Task: estimate the r²SCAN result for Pt3NiGeSi3 (Pm) (+2% uniaxial strain along [001]).
Answer: average volume per atom 14.8 Å3/atom

Q: What does SevenNet-l3i5 (machine-learned potential) give for HfO8Zr3 (Pmm2) (+0.75% uniaxial strain along [100])?
A: The average volume per atom is 11.7 Å3/atom.

Task: estimate the GGA-PBEsol result for PtSi4Ti3 (Pm) (+0.8% biaxial strain in the (001) plane).
Answer: average volume per atom 14.6 Å3/atom

Q: What does GGA-PBE give for AuCd4Li2Pt (R3m)?
A: The average volume per atom is 18.2 Å3/atom.

Q: What does PET-OMAD-S (machine-learned potential) give for hcp Zn (P63/mmc) (at 6 GPa) (remark: doubtful: it relaxed to a cell whose proportions differ from the given one's by over 8%)?
A: The average volume per atom is 13.1 Å3/atom.
Experiment gives Zn (P63/mmc) at ambient pressure a volume of 15.21 Å³/atom (diffraction).

Q: What does CHGNet 0.3.0+D3(BJ) (machine-learned potential) give for S3Sb2 (Pnma) (+1.5% uniaxial strain along [010])?
A: The average volume per atom is 21.8 Å3/atom.
As measured, unstrained S3Sb2 (Pnma) has a volume of 24.38 Å³/atom (293 K, diffraction).

Q: What does GGA-PBE give for AlIn2N3 (P-3m1)?
A: The average volume per atom is 11.5 Å3/atom.

Q: What does MACE-MPA-0 (machine-learned potential) give for Fe3Si (Fm-3m)?
A: The average volume per atom is 11.2 Å3/atom.
When it is measured, the volume is 11.24 Å³/atom (diffraction).

Task: estimate the GGA-PBE result for AsNbPTa (Imm2) (-1.2% biaxial strain in the (010) plane).
Answer: average volume per atom 16.6 Å3/atom

Task: estimate the DFT-LDA result for Mg5Ge3O8 (Cm) (at 1 GPa) (remark: doubtful: the cell isn't fully relaxed).
Answer: average volume per atom 10.9 Å3/atom

Task: estimate the PET-OMat-S (machine-learned potential) result for A15 SiV3 (Pm-3n) (-3% biaxial strain in the (111) plane).
Answer: average volume per atom 12.5 Å3/atom
Measurements on unstrained SiV3 (Pm-3n) find a volume of 13.03 Å³/atom (diffraction).

Q: What does GFN1-xTB (tight binding) give for MoSSe (P63mc) (+2.25% biaxial strain in the (0001) plane) (remark: doubtful: it relaxed to a cell whose proportions differ from the given one's by over 8%)?
A: The average volume per atom is 19.7 Å3/atom.

Task: estimate the GGA-PBE result for Al6As3P2Sb (Cm) (+1.6% uniaxial strain along [001]).
Answer: average volume per atom 23.8 Å3/atom

Q: What does PET-OMat-S (machine-learned potential) give for zinc-blende NW?
A: The average volume per atom is 12.6 Å3/atom.
As measured, NW (P-6m2) has a volume of 10.23 Å³/atom (diffraction).

Task: estimate the GGA-PBE result for Co3La7 (P6_3mc).
Answer: average volume per atom 27.6 Å3/atom

Task: estimate the GGA-PBE result for NbO6Sr2Ti (P4/mmm).
Answer: average volume per atom 12.8 Å3/atom

Q: What does MEAM (force field) give for CoAl3 (P-6m2)?
A: The average volume per atom is 14.8 Å3/atom.

Q: What does GGA-PBEsol give for Al8LaZr (C2/m)?
A: The average volume per atom is 19.4 Å3/atom.

Task: estimate the PET-OMAD-S (machine-learned potential) result for Al3GaSb4 (P-43m).
Answer: average volume per atom 29.0 Å3/atom

Task: estimate the PET-MAD-S 1.6 (machine-learned potential) result for BaHgO2 (R-3m) (+0.8% uniaxial strain along [1-100]).
Answer: average volume per atom 23.9 Å3/atom
In experiments on unstrained BaHgO2 (P6322), the volume is 20.59 Å³/atom (diffraction).

Task: estimate the optB88-vdW result for Cs2Pt (P6_3/mmc).
Answer: average volume per atom 39.1 Å3/atom

Task: estimate the MACE-MPA-0 (machine-learned potential) result for MoN2Ta (P-3m1).
Answer: average volume per atom 10.5 Å3/atom

Q: What does GGA-PBEsol give for F2Ga2HfP4Zr (Imm2) (at 8 GPa)?
A: The average volume per atom is 15.3 Å3/atom.

Q: What does GGA-PBE give for cubic perovskite BaO3Ti?
A: The average volume per atom is 13.1 Å3/atom.
Measurements on BaO3Ti (Pm-3m) find a volume of 12.86 Å³/atom (diffraction).

Task: estimate the MACE-MPA-0 (machine-learned potential) result for selenospinel CuRh2Se4 (+0.8% biaxial strain in the (001) plane).
Answer: average volume per atom 20.4 Å3/atom

Q: What does CHGNet 0.3.0 (machine-learned potential) give for antiperovskite CFe3Zn (+0.8% biaxial strain in the (001) plane)?
A: The average volume per atom is 11.0 Å3/atom.

Q: What does GFN1-xTB (tight binding) give for PbSi5C6 (P3m1) (-3.6% biaxial strain in the (0001) plane)?
A: The average volume per atom is 11.5 Å3/atom.

Q: What does GGA-PBEsol give for greenockite (CdS)?
A: The average volume per atom is 24.9 Å3/atom.
As measured, CdS (P63mc) has a volume of 25.12 Å³/atom (diffraction).

Task: estimate the EAM (force field) result for Mo3W (P2/m) (-0.75% biaxial strain in the (001) plane).
Answer: average volume per atom 15.6 Å3/atom

Task: estimate the Stillinger-Weber (force field) result for Hg3SeTe2 (P3m1).
Answer: average volume per atom 31.8 Å3/atom

Task: estimate the GGA-PBE result for Ge4SnTe5 (Cm) (+1.2% biaxial strain in the (001) plane).
Answer: average volume per atom 29.4 Å3/atom

Task: estimate the SevenNet-0 (machine-learned potential) result for Al5GaP6 (Cm) (-0.8% uniaxial strain along [010]).
Answer: average volume per atom 20.8 Å3/atom